Simulation summary

Measurements on MgF2 (P42/mnm) find a formation enthalpy of -1124.2 kJ/mol, or -3.8839 eV/atom (298 K). DFT (r2SCAN) predicts that fluorite MgF2 (Fm-3m) has an E_f of -3.7 eV/atom. DFT-PBE predicts that KLaTiNbO6 (F-43m) (at p = 2.5 GPa) has a calculated energy gap of 0.0 eV. DFT (r2SCAN) predicts that NbMo2 (P-3m1) (remark: without LO-TO splitting) has a maximum zone-center phonon frequency (no LO-TO splitting) of 237 1/cm. PET-MAD-S 1.6 (machine-learned potential) predicts that K2VNbO6 (P4/mmm) (at p = 10 GPa) has a mean atomic volume of 11 Å³/atom. DFT-PBE predicts that α-trigermanium tetranitride (under biaxial strain of -2.4% in the (0001) plane, other dimensions fixed) has an average electron effective mass of 0.27 m₀. MACE-MPA-0 (machine-learned potential) gives MnCdZn2O4 (Pm) a mean atomic volume of 14 Å³/atom. PBE+D3(BJ) predicts that Al3As2Sb (I-4m2) (uniaxial strain ε = -1.5% along [001]) (remark: doubtful) has an average electron effective mass of 0.16 m₀. MACE-MPA-0 (machine-learned potential) predicts that MgGeSn2N4 (C2) (+1.5% shear strain between [001] and [010]) has a ΔE vs. the undeformed cell of 0.297 meV/atom and a shear stress τ of 0.418 GPa. DFT-PBE gives Ti3VC2N2 (R3m) (-1.5% (0001) biaxial strain) a near-Fermi-level density of states (DOS, window half-width ≈ 0.2 eV) of 0.395 states/eV per atom. PW91 predicts that W3Ru3AlSi2 (P-62m) (at 8 GPa) has a total density of states (TDOS) at E_F of 0.791 states/eV per atom. DFT-PBEsol gives TiPtSi2 (P21/m) (+1.5% (001) biaxial strain) a calculated energy gap of 0.0 eV. MEAM (force field) predicts that rock salt titanium(III) nitride (+2% [001] uniaxial strain, lateral dimensions fixed) has a lowest optical-branch frequency at the BZ center (negative for an imaginary mode) of 411.0 1/cm. DFT-PBE gives W2GeSiO8 (Pmmm) (remark: doubtful) a near-Fermi-level density of states (DOS, window half-width ≈ 0.4 eV) of 0.332 states/eV per atom. Experiment gives GaSe (P63/mmc) a volume of 24.13 Å³/atom (diffraction). PBE+D3 predicts that 2H beta-gallium monoselenide has a mean atomic volume of 25 Å³/atom. DFT (r2SCAN) predicts that Ga3PAs2 (Cmc21) has an E_f of -0.5 eV/atom. DFT-PBEsol predicts that In4GaAlN6 (Cm) (uniaxial strain ε = -1.2% along [100]) has a mean atomic volume of 14 Å³/atom.